[GGA-PBEsol] Ni6AuAg3InSn (No. 156): bulk modulus B = 131 GPa
[GGA-PBEsol] LaRhPdIn2 intermetallic (No. 129): bulk modulus B = 99 GPa
[MACE-MPA-0 (machine-learned potential)] Sc4SiGeO10 (No. 119): bulk modulus B = 153 GPa
[r²SCAN] Sn2GeTe2Se2 (C2/m): bulk modulus B = 46 GPa
[GGA-PBEsol] Ba6Au3SbAs2 (No. 71): bulk modulus B = 39 GPa
[SevenNet-0 (machine-learned potential)] LaYSiO5 (Pc): bulk modulus B = 91 GPa
[MACE-MPA-0 (machine-learned potential)] In2Ga2BAs5 (No. 8): bulk modulus B = 62 GPa
[PET-OMat-S (machine-learned potential)] CaAg4P2 (calcium silver phosphide) (No. 136): bulk modulus B = 78 GPa
[PET-OMat-S (machine-learned potential)] Zr6NbRh5 (Immm): bulk modulus B = 154 GPa
[GGA-PBEsol] Ag6Al (C2/m): bulk modulus B = 119 GPa
[GGA-PBEsol] ziesite (copper pyrovanadate) (remark: not the ground state): bulk modulus B = 68 GPa [expt.: bulk modulus 53.9 GPa (single crystal, single-crystal X-ray diffraction in helium)]
[MACE-MPA-0 (machine-learned potential)] Ta3VMn2Os2 intermetallic (No. 107): bulk modulus B = 268 GPa
[rVV10] SnPt2O6 (tin platinum oxide) (No. 12): bulk modulus B = 84 GPa
[MEAM (force field)] VPd5 intermetallic (No. 65): bulk modulus B = 213 GPa
[PET-OMat-S (machine-learned potential)] Mg2HgZnS4 (R3m): bulk modulus B = 56 GPa
[MACE-MPA-0 (machine-learned potential)] Sc3URe8 (P3m1): bulk modulus B = 247 GPa